Computed values

Experimentally, VPt3 (I4/mmm) has a formation enthalpy of -110 kJ/mol (direct synthesis calorimetry at 1473 K). D022 VPt3 (space group I4/mmm) was studied in PBE+D3, where its formation energy equals -0.5 eV/atom.